Calculated properties

crystal	symmetry	case	measured	theory	remark	average volume per atom [Å3/atom]
Au3 Zn1	I4/mmm	-	Au3 Zn1 (Cmce): volume = 16.26 Å³/atom (diffraction)	r²SCAN+SOC	-	16.5
Ag2 Li1 S4 Sb1	I-4	[110] axis strained uniaxially by -1%	-	SOGGA11	-	25.6
CoAu2CuSn2	Immm	-1.5% uniaxial strain along [100]	-	DFT (PBEsol)	not the ground state	17.1
Mo3AsP2	P-62c	-	-	r2SCAN meta-GGA	-	15.0
Be1 Hg3 S3 Te1	R3m	-	-	HSE06 hybrid DFT	-	24.7
Hf1 Ni3	Pm-3m	-	-	DFT (PBEsol)	-	12.5
fcc Ir	Fm-3m	-	volume = 14.15 Å³/atom (diffraction)	PET-OMAD-S (machine-learned potential)	-	14.0
Ag1 In1	Cmcm	-	-	r2SCAN meta-GGA	-	21.0